Calculated properties

GaRbSiO4 [P6_3, no. 173]; DFT-PBE (remark: doubtful); directional harmonic mean hole mass ⟨1/mh*⟩⁻¹: 2.622 mₑ
gallium telluride, sheet; DFT-r2SCAN; directional harmonic mean hole mass ⟨1/mh*⟩⁻¹: 1.729 mₑ; average in-plane Young's modulus Y2D: 64.10 N/m
Cs3ClBr2 [P-6m2, no. 187]; DFT-r2SCAN (remark: doubtful); directional harmonic mean hole mass ⟨1/mh*⟩⁻¹: 2.909 mₑ
YInAlN3 [P3m1]; DFT-PBEsol; directional harmonic mean hole mass ⟨1/mh*⟩⁻¹: 0.712 mₑ
Al2NP [P-6m2, no. 187]; r²SCAN+D3(BJ); directional harmonic mean hole mass ⟨1/mh*⟩⁻¹: 1.201 mₑ
cubic zirconium oxysulfide; DFT-PBE; directional harmonic mean hole mass ⟨1/mh*⟩⁻¹: 0.642 mₑ; VRH shear modulus G: 51.63 GPa; Young's modulus (Voigt–Reuss–Hill average): 137.0 GPa; elastic constant C11: 198.0 GPa; elastic constant C12: 99.30 GPa
Bi2Mg2Ca [P-3m1, no. 164], (0001) biaxial strain, ε = +1%; DFT-PBE; directional harmonic mean hole mass ⟨1/mh*⟩⁻¹: 0.087 mₑ; vs experiment: unstrained Bi2Mg2Ca (P-3m1): hole mass 0.46 m_e (single crystal, density-of-states mass from room-temperature Seebeck and Hall data)
TiGe2O6 [C2], +1.5% uniaxial strain along [001]; DFT-PBEsol (remark: doubtful); directional harmonic mean hole mass ⟨1/mh*⟩⁻¹: 4.211 mₑ
GaInY2O6 [R3, no. 146], external pressure of 8 GPa; LAK (remark: doubtful); directional harmonic mean hole mass ⟨1/mh*⟩⁻¹: 2.795 mₑ
HgCs2Te2 [Pbam, no. 55], at the lattice parameters of Cs2HgSe2; DFT-r2SCAN (remark: doubtful); directional harmonic mean hole mass ⟨1/mh*⟩⁻¹: 1.362 mₑ
ZnCdCaSe3 [P3m1, no. 156]; DFT-PBEsol; directional harmonic mean hole mass ⟨1/mh*⟩⁻¹: 0.493 mₑ
Zn4Mg2SSe5 [P3m1, no. 156]; mBJ; directional harmonic mean hole mass ⟨1/mh*⟩⁻¹: 0.645 mₑ